Calculated properties

| crystal | space group | system | functional | remark | result | experiment |
|---|---|---|---|---|---|---|
| Al3GaSb4 | P-43m | +2% biaxial strain in the (001) plane | PBE | - | energy relative to the unstrained cell 5.826 meV/atom; mean in-plane stress, positive in tension 1.495 GPa | - |
| Zn3Ge3As4F4 | Imm2, #44 | - | SevenNet-l3i5 (machine-learned potential) | doubtful: it relaxed to a cell whose proportions differ from the given one's by over 8% | formation energy -0.75 eV/atom | - |
| BiAsO4 | Cmmm, #65 | fixed BiNbO4 cell | PBEsol | - | mean distance to the nearest neighbour 1.993 Å; mean distance from the As site to its 6 nearest neighbours 1.964 Å | - |
| SnSi6Ge7 | R3m | +2% uniaxial strain along [0001] | HSE06 | - | computed smallest direct gap 0.571 eV | - |
| ordered MoS0.5Te1.5 | Imm2, #44 | under biaxial strain of -0.5% in the (010) plane | optB88-vdW | - | volume 25.3 Å³/atom | - |
| PbSnO2 | P4mm, #99 | [001] axis strained uniaxially by +2% | PBE+D3 | - | electron effective mass 0.30 m_e | - |
| InVS2Se2 | P-6m2, #187 | - | PBE | - | magnetic moment 0.10 μB/atom | - |
| Ge5Si | P3m1, #156 | - | r2SCAN | - | lattice constant a 3.982 Å; lattice constant c 9.746 Å; density 4.854 g/cm³; mean distance to the nearest neighbour 2.426 Å | - |
| HfZr3Ti2N6 | Amm2, #38 | +3% (001) biaxial strain, out-of-plane dimension fixed | r2SCAN | - | mean distance to the nearest neighbour 2.184 Å; shortest distance from N to its first shell of neighbours 2.128 Å; longest distance from N to its first shell of neighbours 2.373 Å | - |
| K2NaGaP2 | Ibam | +1.5% uniaxial strain along [010] | revPBE | - | electron effective mass 0.19 m_e | - |
| TaMo3S8 | - | sheet, on the lattice of TaMo3Se8 | PBEsol | - | work function 5.93 eV | - |
| AuCu2I3 | P3m1, #156 | [11-20] axis strained by +2.4%, remaining dimensions unchanged | PBEsol | - | electron effective mass 0.09 m_e | - |
| Ge2Si | I-4m2, #119 | under biaxial strain of -2% in the (110) plane | LDA | - | computed band gap 0.16 eV | - |
| Ir7Pt | Cmmm, #65 | - | vdW-DF-C09 | - | volume 14.3 Å³/atom | - |
| Mg4ZrTiO8 | C2/m | +4.5% uniaxial strain along [001] | PBEsol | - | lattice constant a 10.49 Å; lattice constant b 5.987 Å; lattice constant c 6.409 Å; density 3.777 g/cm³; mean distance to the nearest neighbour 1.999 Å; shortest distance from O to its first shell of neighbours 1.931 Å | - |
| Ba2RuSnO6 | P4/mmm, #123 | - | MACE-MPA-0 (machine-learned potential) | - | elastic constant C44 78.02 GPa | - |
| Pt3Bi2Se2 | I213 | -2% uniaxial strain along [110] | PBE | - | density 11.84 g/cm³; mean distance to the nearest neighbour 2.567 Å; shortest distance from Pt to its first shell of neighbours 2.458 Å; longest distance from Pt to its first shell of neighbours 2.469 Å; mean transverse strain 0.866 % | - |
| SrRuO3 | I4/mcm | -1.2% biaxial strain in the (001) plane | PBE | - | volume 12.2 Å³/atom | unstrained SrRuO3 (Pnma): volume 12.08 Å³/atom (diffraction) |
| ordered W0.75Mo0.25S2 | P-6m2, #187 | - | HSE06 | - | computed band gap 1.30 eV | W0.75Mo0.25S2 (alloy, P63/mmc): optical gap 1.9 eV (1 layer, reflectance contrast at room temperature) |
| wurtzite GaN | P63mc | -1.2% uniaxial strain along [1-100] | PET-OMAD-S (machine-learned potential) | - | lowest optical phonon at the zone centre (negative if imaginary) 131.6 cm⁻¹ | - |
| α-LiAlO2 | R-3m | -1% uniaxial strain along [0001] | PET-OMat-S+D3(BJ) (machine-learned potential) | - | volume 7.9 Å³/atom | unstrained LiAlO2 (P41212): volume 10.52 Å³/atom (diffraction) |
| ScAlGa2N4 | R3m | - | MACE-MPA-0 (machine-learned potential) | - | formation energy -0.78 eV/atom | - |
| MgCdZn4O6 | Cm, #8 | [010] axis strained uniaxially by -1.6% | PBE | - | longest distance from Mg to its first shell of neighbours 2.009 Å; mean transverse strain 0.544 % | - |
| AuBiNb2O6 | Pmm2, #25 | under biaxial strain of -3% in the (100) plane | PBEsol | - | computed smallest direct gap 0.795 eV | - |